First-principles data

DFT (LDA) gives monoclinic In<sub>3</sub>Ga<sub>4</sub>AlP<sub>8</sub> (space group Pm) a theoretical band gap of 0.96 eV.
DFT-PBEsol predicts that Pd3Ni13 (space group P-6m2) (at 2.5 GPa) has a theoretical band gap of 0.00 eV.
r2SCANh predicts that γ-GaSe (space group R3m) (+1.5% uniaxial strain along [11-20], other dimensions held) has a theoretical band gap of 1.81 eV. Experimentally, unstrained GaSe (R3m) has a band gap of 2.0 eV.
DFT (LDA) predicts that monoclinic CoRu<sub>5</sub>Sn<sub>6</sub> (space group C2/m) (-2.4% isotropic strain within the (001) plane) has a theoretical band gap of 0.00 eV.
hybrid DFT (HSE06) gives Pb2Se3 (space group R-3m) (on the lattice of Sn2Se3) a theoretical band gap of 0.00 eV.
PBEsol+DMFT gives orthorhombic MoAs<sub>2</sub> (molybdenum diarsenide) (space group Cmc2<sub>1</sub>) (+1% isotropic strain within the (001) plane) a theoretical band gap of 0.00 eV. In experiments on unstrained MoAs2 (C2/m), the band gap is 0 eV (a metal, no gap).
M06-SX gives A15 Cr<sub>3</sub>Ge a theoretical band gap of 0.00 eV. Experiment gives it a band gap of 0 eV (A15, a metal, no gap).
hybrid DFT (HSE06) gives trigonal HfTiAsSb (space group P3m1) (P3m1 atomic arrangement with 38% mixed pairs) a theoretical band gap of 0.00 eV.
ωB97X gives triclinic C<sub>12</sub>H<sub>4</sub>I<sub>4</sub>Se<sub>2</sub>S<sub>4</sub> (space group P-1) (P = 6 GPa) a theoretical band gap of 3.69 eV.
AK13 predicts that rhombohedral ZrSn<sub>5</sub>N<sub>8</sub> (space group R-3m) has a theoretical band gap of 1.21 eV.
hybrid DFT (HSE06) predicts that monoclinic La<sub>4</sub>SnPbO<sub>10</sub> (space group P2/m) (+4.5% strain along the [010] axis, no transverse cell relaxation) has a theoretical band gap of 2.43 eV.
SCAN predicts that TiSnPtS6 (space group P-31c) has a theoretical band gap of 0.80 eV.
r2SCAN+rVV10 predicts that hexagonal HfCo<sub>6</sub>Ge<sub>6</sub> (space group P6/mmm) ((10-10) in-plane biaxial strain of +1.6%, no out-of-plane cell relaxation) has a theoretical band gap of 0.00 eV.
DFT-PBEsol predicts that cubic MoCo<sub>4</sub>Pt (space group F-43m) (+1% isotropic strain within the (001) plane) has a theoretical band gap of 0.00 eV.
DFT (r2SCAN) gives rhombohedral AgNi<sub>2</sub>AsO<sub>6</sub> (space group R3) (non-spin-polarized) a theoretical band gap of 0.00 eV.
evGW@r2SCAN gives C20H24N4O10 (space group P-1) (at 1.5 GPa) a theoretical band gap of 5.00 eV.
GLLB-SC predicts that tetragonal Mg<sub>3</sub>Cd<sub>2</sub>ZnSe<sub>6</sub> (space group P-4m2) has a theoretical band gap of 2.98 eV.
hybrid DFT (HSE06) predicts that purple plague (AuAl2) (space group Fm-3m) (+2% biaxial strain in the (111) plane) has a theoretical band gap of 0.00 eV. When unstrained AuAl2 (Fm-3m) is measured, the band gap is 0 eV (a metal, no gap).
hybrid DFT (HSE06) predicts that Pb2SnSiSb4 (space group I-4) (at 1.5 GPa) has a theoretical band gap of 0.00 eV.
hybrid DFT (HSE06) gives orthorhombic Zr<sub>2</sub>N<sub>2</sub>Te (space group Immm) (+3% isotropic strain within the (001) plane) a theoretical band gap of 0.83 eV.
hybrid DFT (HSE06) gives tetragonal Sc<sub>5</sub>Pt<sub>4</sub>Sn (space group P4/mmm) a theoretical band gap of 0.00 eV.
MVS gives tetragonal Fe<sub>2</sub>B (diiron boride) (space group I4/mcm) (P = 3 GPa) a theoretical band gap of 0.00 eV. Experiment gives Fe2B (I4/mcm) at ambient pressure a band gap of 0 eV (a metal, no gap).
HISS gives Al3Mo2Cu (space group P4/mmm) a theoretical band gap of 0.00 eV.
hybrid DFT (HSE06) predicts that monoclinic Be<sub>2</sub>CdSe<sub>3</sub> (space group Cc) has a theoretical band gap of 3.36 eV.
WC gives monoclinic Na<sub>5</sub>AuCl<sub>4</sub> (space group C2/m) a theoretical band gap of 2.80 eV.
hybrid DFT (HSE06) gives trigonal B<sub>5</sub>AlP<sub>5</sub>As (space group P3m1) a theoretical band gap of 0.47 eV.
DFT-PBEsol gives γ-TiAl (space group P4/mmm) (-1% uniaxial strain along [001]) a theoretical band gap of 0.00 eV. As measured, unstrained TiAl (phase not stated) has a band gap of 0 eV (metallic, no gap).
DFT-PBEsol predicts that orthorhombic Sn<sub>2</sub>Pb<sub>6</sub>Se<sub>6</sub>TeS (space group Imm2) has a theoretical band gap of 0.00 eV.
DFT (r2SCAN) gives Cs2WBr4I2 (space group I4/mmm) a theoretical band gap of 0.00 eV.
DFT-PBEsol predicts that rhombohedral In<sub>2</sub>Ga<sub>3</sub>As<sub>3</sub>Sb<sub>2</sub> (space group R3m) (+0.75% [0001] uniaxial strain) has a theoretical band gap of 0.00 eV.
hybrid DFT (HSE06) gives monoclinic V<sub>10</sub>CuAu (space group C2/m) (sheared by +1.5% between the [010] and [100] axes) a theoretical band gap of 0.00 eV.
mBEEF gives monoclinic Sn<sub>3</sub>TiSSe<sub>7</sub> (space group Cm) a theoretical band gap of 0.22 eV.